DFT results

We ran MS2 on fcc Ca [Fm-3m] and found that its volume is 42.3 Å³/atom. Experiment gives it a volume of 43.93 Å³/atom (298 K, diffraction).

We ran optB86b-vdW on hexagonal In2BP3O12 [P63/m] and found that its volume is 12.6 Å³/atom. In the lab, it shows a volume of 12.42 Å³/atom (293 K, diffraction).

We ran DFT (PBEsol) on B1 PbSe and found that its volume is 28.3 Å³/atom. Experimentally, PbSe (Fm-3m) has a volume of 28.45 Å³/atom (120 K, diffraction).

When monoclinic InBr3 [C2/m] is calculated with revTPSS (remark: it relaxed far from the starting structure), the volume is 40.4 Å³/atom. Measurements on it find a volume of 30.33 Å³/atom (diffraction).

When A-type Pr2O3 is calculated with BLYP, the volume is 16.9 Å³/atom. When Pr2O3 (P321) is measured, the volume is 15.40 Å³/atom (diffraction).

When Ni2TiIn [Fm-3m] is calculated with DFT (PBE), the volume is 14.4 Å³/atom.

We ran r²SCAN0 on cubic RhAs3 [Im-3] and found that its volume is 18.6 Å³/atom. Experimentally, it has a volume of 18.86 Å³/atom (diffraction).

When B2 ScPt is calculated with optB86b-vdW, the volume is 17.6 Å³/atom. Measurements on ScPt (Pm-3m) find a volume of 17.45 Å³/atom (diffraction).

We ran optB86b-vdW on A15 Cr3Si and found that its volume is 11.3 Å³/atom. Experimentally, Cr3Si (Pm-3n) has a volume of 11.81 Å³/atom (diffraction).

We ran PBE0 on antifluorite Na2Te and found that its volume is 32.1 Å³/atom. Experimentally, Na2Te (Fm-3m) has a volume of 32.60 Å³/atom (diffraction).

We ran optB88-vdW on monoclinic OsGe2 [C2/m] and found that its volume is 16.2 Å³/atom.

When cubic KB6 [Pm-3m] is calculated with SCAN, the volume is 10.6 Å³/atom.

We ran r²SCAN+D3 on antigorite (Mg48Si34O85(OH)62) and found that its volume is 9.8 Å³/atom.

When rock-salt EuSe is calculated with optB86b-vdW, the volume is 27.5 Å³/atom. In the lab, it shows a volume of 29.66 Å³/atom (diffraction).

We ran DFT-LDA on pyrite-type RuSe2 and found that its volume is 16.9 Å³/atom. When it is measured, the volume is 17.41 Å³/atom (diffraction).

We ran r2SCAN meta-GGA on orthorhombic Ag2GeS3 [Cmc21] and found that its volume is 22.4 Å³/atom. When Ag2GeS3 (Cmc21) is measured, the volume is 22.06 Å³/atom (diffraction).

When rock-salt RbCl [Fm-3m] is calculated with r²SCAN0, the volume is 35.9 Å³/atom. Experimentally, it has a volume of 35.63 Å³/atom (diffraction).

We ran revPBE on BeAl2O4 [Pnma] and found that its volume is 8.5 Å³/atom. In experiments on it, the volume is 8.12 Å³/atom (298 K, diffraction).

When cubic Laves phase YRh2 is calculated with r²SCAN+D4, the volume is 17.4 Å³/atom. Experimentally, it has a volume of 17.49 Å³/atom (diffraction).

We ran r²SCAN+D3 on rhombohedral TlBiTe2 [R-3m] and found that its volume is 34.8 Å³/atom.

When B27 FeB is calculated with revPBE, the volume is 8.1 Å³/atom. Experiment gives it a volume of 8.23 Å³/atom (300 K, diffraction).

When kosmochlor (NaCrSi2O6) is calculated with HSE06 hybrid DFT, the volume is 10.5 Å³/atom. Experiment gives NaCrSi2O6 (C2/c) a volume of 10.46 Å³/atom (diffraction).

We ran DFT (PBEsol) on orthorhombic CeNiC2 [Amm2] and found that its volume is 12.6 Å³/atom.

When Tl2SnS3 [C2/m] is calculated with DFT-LDA, the volume is 25.3 Å³/atom. Measurements on it find a volume of 27.15 Å³/atom (diffraction).